Calculated properties

- HfZrNbN3 (Imm2), (010) surface, 4.5 Å film: DFT (PBE) work function 2.73 eV
- MoTiN2(10-10) (P-3m1), 5.0 Å film: DFT (PBEsol) work function 4.53 eV
- η-AuSn4 (Ccce), (001) surface, 9.8 Å film: vdW-DF work function 4.15 eV
- body-centered cubic Nb(001), 16.5 Å film: DFT (r2SCAN) work function 3.51 eV [measured: work function 4.02 eV (bcc, single crystal, (001) face)]
- Ni2CoSi6(100) (Immm), 7.6 Å film: DFT (r2SCAN) work function 5.02 eV
- Mo6W(001) (C2/m), 10.4 Å film: DFT (r2SCAN) work function 3.80 eV
- Al2MnMo3(110) (P4mm), 6.6 Å film: DFT (PBEsol) (remark: doubtful) work function 4.77 eV
- GaGeTe, V_Ge⁰ center in a sheet, 24-atom cell: DFT (PBEsol) (remark: doubtful) work function 4.77 eV
- MnP-type PdGe (Pnma), (010) surface, 7.1 Å film: DFT (PBE) work function 4.41 eV
- Hf5Sc(10-10) (P-62m), 4.8 Å film: DFT (PBE) work function 2.83 eV
- NiAl (R-3m), (10-10) surface, 3.9 Å film: DFT (r2SCAN) work function 4.51 eV [measured: NiAl (CsCl structure (B2), Pm-3m): work function 4.81 eV ((110) face, photoemission low-energy cutoff)]
- Hf4N3(100) (I4/mmm), 6.8 Å film: DFT (PBEsol) work function 2.45 eV
- Ni3Ta(001) (Pmmn), 13.5 Å film: DFT (PBEsol) work function 4.47 eV
- Zr2NbC2N (P-3m1), (10-10) surface, 5.6 Å film: r2SCAN+SOC work function 3.79 eV
- NbGe2(0001) (P6222), 11.4 Å film: DFT (r2SCAN) work function 4.32 eV
- SnNbS4 (P2/m), sheet, 1 layer: rev-vdW-DF2 work function 6.10 eV
- rock-salt TiN(001) (Fm-3m), 6.4 Å film: DFT (PBE) work function 2.92 eV [measured: TiN (Fm-3m): work function 4.7 eV]
- FeB-type TiSi(001), 7.4 Å film: DFT (PBEsol) work function 4.12 eV
- W2MoGe3Si3 (Cm), (010) surface, 9.3 Å film: rev-vdW-DF2 work function 4.65 eV
- PtTiSi2(100) (Pmn21), 8.1 Å film: DFT (LDA) work function 4.67 eV
- PdAuSn2 (P-3m1), (10-10) surface, 11.0 Å film: DFT (PBE) work function 4.20 eV
- B1 AlN(110), 4.3 Å film: DFT (LDA) work function 4.63 eV [measured: AlN (P63mc): work function 4.7 eV]
- SnCSi6(11-20) (R3m), 11.2 Å film: DFT (LDA) work function 4.31 eV
- In(100) (I4/mmm), 7.7 Å film: DFT (PBEsol) work function 3.96 eV [measured: In (I4/mmm): work function 4.2 eV (clean surface in vacuum)]
- Mn(001) (P4132), 5.9 Å film: DFT (PBE) (remark: doubtful) work function 4.47 eV [measured: Mn (I-43m): work function 4.1 eV (photoelectric)]
- Co2Ir(100) (Immm), 5.1 Å film: revPBE (remark: doubtful) work function 4.59 eV
- YSc4N5(100) (C2/m), 4.7 Å film: DFT (r2SCAN) work function 3.71 eV
- ordered W0.5Mo0.5Si2(010) (Cmmm), 3.9 Å film: DFT (PBEsol) work function 4.46 eV
- BiPt2Lu2Sb(11-20) (R3m), 4.6 Å film: DFT (PBEsol) work function 3.64 eV
- NiAl3(111) (Pm-3m), 6.7 Å film: DFT (PBE) work function 4.16 eV
- MnO, (001) film, about 11 Å thick: DFT (PBE) (remark: not the ground state) work function 3.12 eV
- L12 Fe3Pd (Pm-3m), (111) surface, 4.2 Å film: DFT (PBEsol) work function 4.82 eV